DFT results

We ran r²SCAN on monoclinic Mn2CoGe2 [P21/m] and found that its net magnetization is 0.00 μB per atom. We ran r²SCAN on tetragonal LuMnGa [P4/nmm] and found that its net magnetization is 0.00 μB per atom. When IrBrCl2 [C2/m] is calculated with r²SCAN+rVV10, the net magnetization is 0.00 μB per atom. When orthorhombic Li2Hg2O2BrCl [Pmma] is calculated with GGA-PBE, the net magnetization is 0.00 μB per atom. We ran r²SCAN on tetragonal calcium carbonate (CaCO3) [P41] and found that its net magnetization is 0.00 μB per atom. We ran GGA-PBE on GdBO3 [P21/c] and found that its net magnetization is 0.00 μB per atom. In experiments on GdBO3 (C2/c), the saturation moment per atom is 1.32 μB (powder, 2 K, magnetisation saturated in 9 T). We ran r²SCAN on OsAu2Be3 [P4/mmm] and found that its net magnetization is 0.00 μB per atom. We ran r²SCAN on Sr2BiRuO6 [P21/c] and found that its net magnetization is 0.00 μB per atom.